How well do first-principles methods describe hexagonal close-packed Lu?

### Density
| source | value | notes |
|---|---|---|
| DFT-PBEsol | 10.56 g/cm³ | calculated |
| DFT-r2SCAN | 9.97 g/cm³ | calculated |
| r2SCAN+rVV10 | 10.09 g/cm³ | calculated |
| DFT-PBE | 9.963 g/cm³ | calculated |
| expt. | 9.842 g/cm³ | 293 K, X-ray |
| expt. | 9.84 g/cm³ | hcp |

### Debye temperature
| source | value | notes |
|---|---|---|
| DFT-r2SCAN | 186.9 K | calculated |
| BEEF-vdW | 191 K | calculated |
| vdW-DF3-opt2 | 198 K | calculated |
| DFT (LDA) | 205 K | calculated |
| r2SCAN0 | 222 K | calculated |
| r2SCAN+D4 | 205 K | calculated |
| DFT-PBE | 192 K | calculated |
| vdW-DF-cx | 200 K | calculated |
| PBE+D3 | 200 K | calculated |
| DFT-PBEsol | 200 K | calculated |
| r2SCANh | 214 K | calculated |
| optB88-vdW | 196 K | calculated |
| DFT-HSE06 | 209 K | calculated |
| PBE0 | 216 K | calculated |
| expt. | 185 K | from elastic constants, at 0 K |

### Electron-phonon coupling
| source | value | notes |
|---|---|---|
| DFT-PBEsol | 0.571 | calculated |
| DFT-r2SCAN | 0.656 | calculated |
| expt. | 0.31 | - |

### Longitudinal speed of sound
| source | value | notes |
|---|---|---|
| r2SCAN+D4 | 3.13 km/s | calculated |
| r2SCAN+D3 | 3.13 km/s | calculated |
| PBE+D3 | 3.05 km/s | calculated |
| DFT (LDA) | 3.08 km/s | calculated |
| PET-OMAD-S (machine-learned potential) | 2.792 km/s | calculated |
| vdW-DF3-opt2 | 3.04 km/s | calculated |
| OFR2 | 3.05 km/s | calculated |
| DFT-r2SCAN | 2.951 km/s | calculated |
| revPBE | 2.94 km/s | calculated |
| DFT-PBE | 3 km/s | calculated |
| vdW-DF2 | 2.99 km/s | calculated |
| rev-vdW-DF2 | 3.04 km/s | calculated |
| BLYP | 2.95 km/s | calculated |
| DFT-PBEsol | 3.048 km/s | calculated |
| expt. | 2.765 km/s | 293 K |

### Resistivity at 300 K
| source | value | notes |
|---|---|---|
| DFT-r2SCAN | 51.2 μΩ cm | calculated |
| DFT-PBEsol | 38.3 μΩ cm | calculated |
| expt. | 58.2 μΩ cm | polycrystal, 295 K, handbook value |

### Thermal expansion at 300 K
| source | value | notes |
|---|---|---|
| PET-OMAD-S (machine-learned potential) | 9.968 10⁻⁶/K | calculated |
| DFT-PBEsol | 8.667 10⁻⁶/K | calculated |
| expt. | 9.9 10⁻⁶/K | hcp, 298 K |
| expt. | 10 10⁻⁶/K | 293 K |

### Bulk modulus
| source | value | notes |
|---|---|---|
| DFT-r2SCAN | 47.9 GPa | calculated |
| DFT-HSE06 | 47.7 GPa | calculated |
| DFT-PBE | 46.9 GPa | calculated |
| r2SCAN, Reuss's bound at 300 K | 47.2 GPa | calculated |
| DFT-PBEsol | 50.46 GPa | calculated |
| DFT (LDA) | 55.4 GPa | calculated |
| PET-OMAD-S (machine-learned potential) | 47.55 GPa | calculated |
| rVV10 | 50.5 GPa | calculated |
| PET-OMat, Reuss's bound at 300 K, on a structure that the potential relaxed and DFT didn't | 38.9 GPa | calculated |
| PBEsol, Reuss's bound at 300 K, on the crystal relaxed again in that | 48.4 GPa | calculated |
| PBE0 | 49.2 GPa | calculated |
| r2SCAN0 | 50.3 GPa | calculated |
| PET-OMat-S (machine-learned potential) | 39.49 GPa | calculated |
| r2SCAN+rVV10 | 49 GPa | calculated |
| expt. | 47.6 GPa | CRC handbook value |
| expt. | 47.4 GPa | 298 K |

### Shear modulus
| source | value | notes |
|---|---|---|
| BEEF-vdW | 31.7 GPa | calculated |
| DFT-PBE | 32.2 GPa | calculated |
| rev-vdW-DF2 | 34.3 GPa | calculated |
| PET-MAD-S 1.6 (machine-learned potential) | 20.12 GPa | calculated |
| r2SCAN0 | 42.8 GPa | calculated |
| PBE0 | 40.3 GPa | calculated |
| DFT-PBEsol | 35.48 GPa | calculated |
| vdW-DF-cx | 35.5 GPa | calculated |
| r2SCANh | 40.1 GPa | calculated |
| vdW-DF3-opt2 | 34.5 GPa | calculated |
| DFT-r2SCAN | 30.37 GPa | calculated |
| DFT-HSE06 | 37.6 GPa | calculated |
| DFT (LDA) | 37.8 GPa | calculated |
| r2SCAN+rVV10 | 37 GPa | calculated |
| expt. | 27.1 GPa | hcp, 300 K |
| expt. | 27.2 GPa | single crystal, Hill average of measured single-crystal constants |
| expt. | 27 GPa | polycrystal, 298 K |

### Lattice constant c
| source | value | notes |
|---|---|---|
| BEEF-vdW | 5.476 Å | calculated |
| DFT-PBEsol | 5.349 Å | calculated |
| PBE0 | 5.671 Å | calculated |
| DFT-PBE | 5.469 Å | calculated |
| r2SCANh | 5.633 Å | calculated |
| vdW-DF-cx | 5.352 Å | calculated |
| AM05 | 5.38 Å | calculated |
| DFT-r2SCAN | 5.459 Å | calculated |
| DFT (LDA) | 5.24 Å | calculated |
| PBE+D3 | 5.377 Å | calculated |
| optB88-vdW | 5.389 Å | calculated |
| vdW-DF3-opt2 | 5.374 Å | calculated |
| optB86b-vdW | 5.377 Å | calculated |
| revPBE | 5.531 Å | calculated |
| expt. | 5.551 Å | - |
| expt. | 5.551 Å | hcp |
| expt. | 5.56 Å | hcp, 298 K |
| expt. | 5.553 Å | hexagonal |

### C12
| source | value | notes |
|---|---|---|
| DFT (LDA) | 29.9 GPa | calculated |
| RPBE | 28 GPa | calculated |
| DFT-PBEsol | 30.09 GPa | calculated |
| BEEF-vdW | 29.1 GPa | calculated |
| optB86b-vdW | 29.4 GPa | calculated |
| r2SCAN+D3 | 34.4 GPa | calculated |
| DFT-HSE06 | 32.8 GPa | calculated |
| PET-MAD-S 1.6 (machine-learned potential) | 35.04 GPa | calculated |
| DFT-PBE | 29.1 GPa | calculated |
| OFR2 | 31.5 GPa | calculated |
| PBE0 | 34 GPa | calculated |
| MS2 | 33 GPa | calculated |
| PET-OMat-S (machine-learned potential) | 21.13 GPa | calculated |
| DFT-r2SCAN | 33.1 GPa | calculated |
| expt. | 32 GPa | hcp, single crystal, 300 K |